Computed values

## hexagonal nickel monosilicide (P6_3/mmc), initial structure: NiAs type
PBE results
density of states within about 0.2 eV of the Fermi level: 0.447 states/eV per atom
mean Fermi velocity: 7.049 10⁵ m/s
shear modulus (Hill average): 44.55 GPa
Young's modulus (Hill average): 122.5 GPa
energy relative to the P213 structure: 1.73 meV/atom
Poisson's ratio (Hill average): 0.375
experiment: NiSi (Pnma): Young's modulus = 132 GPa (average for polycrystalline thin film)

## orthorhombic Ru3Ni (Immm), 4.5 GPa
vdW-DF-cx results
density of states within about 0.2 eV of the Fermi level: 1.125 states/eV per atom
mean Fermi velocity: 3.446 10⁵ m/s

## trigonal CoCuSn2 (P-3m1), (11-20) biaxial strain, ε = -2.4%
PBE results
density of states within about 0.2 eV of the Fermi level: 0.605 states/eV per atom
mean Fermi velocity: 5.733 10⁵ m/s
energy relative to the unstrained cell: 9.450 meV/atom
mean in-plane stress, positive in tension: -3.678 GPa

## Ti2CoAl (P4/mmm)
PBEsol results
density of states within about 0.2 eV of the Fermi level: 1.211 states/eV per atom
mean Fermi velocity: 1.796 10⁵ m/s
spin polarisation near the Fermi level: 6.74 %
largest spin moment on one atom: 0.265 μB

## trigonal Mo2Ru3 (P-3m1)
vdW-DF-C09 results
density of states within about 0.2 eV of the Fermi level: 1.002 states/eV per atom

## tetragonal LiAu2Sb2 (I4/mmm), 0.5 GPa
PBE results
density of states within about 0.2 eV of the Fermi level: 0.285 states/eV per atom

## Fe4Co5Ni (P4/mmm), +3% uniaxial strain along [100], other dimensions held
PBEsol results
density of states within about 0.2 eV of the Fermi level: 0.899 states/eV per atom
spin polarisation near the Fermi level: -65.53 %
largest spin moment on one atom: 2.726 μB
energy relative to the unstrained cell: 7.262 meV/atom
uniaxial stress, positive in tension: 7.206 GPa

## tetragonal TiWN2 (P4/mmm)
WC results
density of states within about 0.2 eV of the Fermi level: 0.503 states/eV per atom

## Ta2NbW2C5 (C2/m)
LDA results
density of states within about 0.2 eV of the Fermi level: 0.411 states/eV per atom

## orthorhombic ordered Hf0.5Ti0.5Ge (Pmma), (001) biaxial strain, ε = -1.5%
PBE results
density of states within about 0.2 eV of the Fermi level: 0.482 states/eV per atom
energy relative to the unstrained cell: 7.215 meV/atom
mean in-plane stress, positive in tension: -4.335 GPa

## infinite-layer CaFeO2 (P4/mmm)
PBEsol results
density of states within about 0.2 eV of the Fermi level: 0.456 states/eV per atom
mean Fermi velocity: 3.778 10⁵ m/s
spin polarisation near the Fermi level: -56.79 %
largest spin moment on one atom: 2.546 μB

## rhombohedral NbGe2Sb (R3m)
PBEsol results
density of states within about 0.2 eV of the Fermi level: 0.574 states/eV per atom
mean Fermi velocity: 3.572 10⁵ m/s

## monoclinic PtPdNi2 (C2/m), -1% [100] uniaxial strain
PBEsol results
density of states within about 0.2 eV of the Fermi level: 1.482 states/eV per atom
mean Fermi velocity: 2.580 10⁵ m/s
spin polarisation near the Fermi level: -67.12 %
largest spin moment on one atom: 0.776 μB
energy relative to the unstrained cell: 1.200 meV/atom
uniaxial stress, positive in tension: -3.095 GPa

## hexagonal WSbI (P-6m2)
LDA results
density of states within about 0.2 eV of the Fermi level: 0.922 states/eV per atom

## hexagonal SbVSe4 (P-6m2)
optB88-vdW results
density of states within about 0.2 eV of the Fermi level: 0.445 states/eV per atom
spin polarisation near the Fermi level: -24.76 %
largest spin moment on one atom: 0.961 μB

## tetragonal ZrVCN (P4/mmm)
PBEsol results
remark: doubtful
density of states within about 0.2 eV of the Fermi level: 0.627 states/eV per atom
mean Fermi velocity: 4.317 10⁵ m/s
shear modulus (Hill average): 174.2 GPa
Young's modulus (Hill average): 428.8 GPa
elastic constant C11: 442.4 GPa
elastic constant C12: 193.8 GPa

## trigonal PtSeTe (P3m1), 1.5 GPa
PBE results
density of states within about 0.2 eV of the Fermi level: 0.333 states/eV per atom
mean Fermi velocity: 5.292 10⁵ m/s

## C54-titanium disilicide, +1.5% [100] uniaxial strain
PBEsol results
density of states within about 0.2 eV of the Fermi level: 0.373 states/eV per atom

## cubic ordered Mo3Ga0.5Al0.5 (Pm-3)
LDA results
density of states within about 0.2 eV of the Fermi level: 0.442 states/eV per atom

## orthorhombic SnBi (Cmce), -0.75% [010] uniaxial strain
RPBE results
density of states within about 0.2 eV of the Fermi level: 0.558 states/eV per atom

## hexagonal TaPbSe2 (P-6m2), -2% [11-20] uniaxial strain
PBE results
density of states within about 0.2 eV of the Fermi level: 0.397 states/eV per atom
mean Fermi velocity: 5.082 10⁵ m/s
uniaxial stress, positive in tension: -2.417 GPa

## tetragonal Ta3W2C5 (I4/mmm), (001) plane strained biaxially by +1.6%, remaining dimensions unchanged
PBE results
density of states within about 0.2 eV of the Fermi level: 0.390 states/eV per atom
energy relative to the unstrained cell: 14.65 meV/atom
mean in-plane stress, positive in tension: 12.87 GPa

## gold, 8 GPa
PBEsol results
density of states within about 0.2 eV of the Fermi level: 0.275 states/eV per atom
mean Fermi velocity: 13.59 10⁵ m/s
melting point: 1516 K
experiment: Au (Fm-3m) at ambient pressure: melting point = 1064 °C (polycrystal, interconnect wire)

## NbW2Al6 (C222)
rSCAN results
density of states within about 0.2 eV of the Fermi level: 0.719 states/eV per atom

## AgPd3Zn4 (R-3m), at 4 GPa
PBEsol results
density of states within about 0.2 eV of the Fermi level: 0.365 states/eV per atom

## NiAs-type PtPb, (10-10) biaxial strain, ε = -1%
PBE results
density of states within about 0.2 eV of the Fermi level: 0.509 states/eV per atom
mean Fermi velocity: 7.631 10⁵ m/s
energy relative to the unstrained cell: 2.011 meV/atom
mean in-plane stress, positive in tension: -1.449 GPa

## L12 Pt3Ga (Pm-3m), on the lattice of Pt3Al
LDA results
density of states within about 0.2 eV of the Fermi level: 0.602 states/eV per atom
mean Fermi velocity: 3.608 10⁵ m/s

## tetragonal WMoC (I-4m2)
r2SCAN+rVV10 results
density of states within about 0.2 eV of the Fermi level: 0.377 states/eV per atom

## Heusler VMn2Al (Fm-3m)
LDA results
remark: doubtful
density of states within about 0.2 eV of the Fermi level: 0.686 states/eV per atom
mean Fermi velocity: 2.376 10⁵ m/s
spin polarisation near the Fermi level: -91.56 %
largest spin moment on one atom: 1.383 μB
experiment: ordered moment = 1.5 μB (for Mn, give or take 0.3, by neutron diffraction)

## rhombohedral NaAg4Sb2 (R-3m)
r²SCAN results
density of states within about 0.2 eV of the Fermi level: 0.279 states/eV per atom

## NiAs-type platinum monobismuthide
WC results
density of states within about 0.2 eV of the Fermi level: 0.483 states/eV per atom
mean Fermi velocity: 8.688 10⁵ m/s

## HfTa3C2P2 (P3m1)
r2SCAN+rVV10 results
density of states within about 0.2 eV of the Fermi level: 0.588 states/eV per atom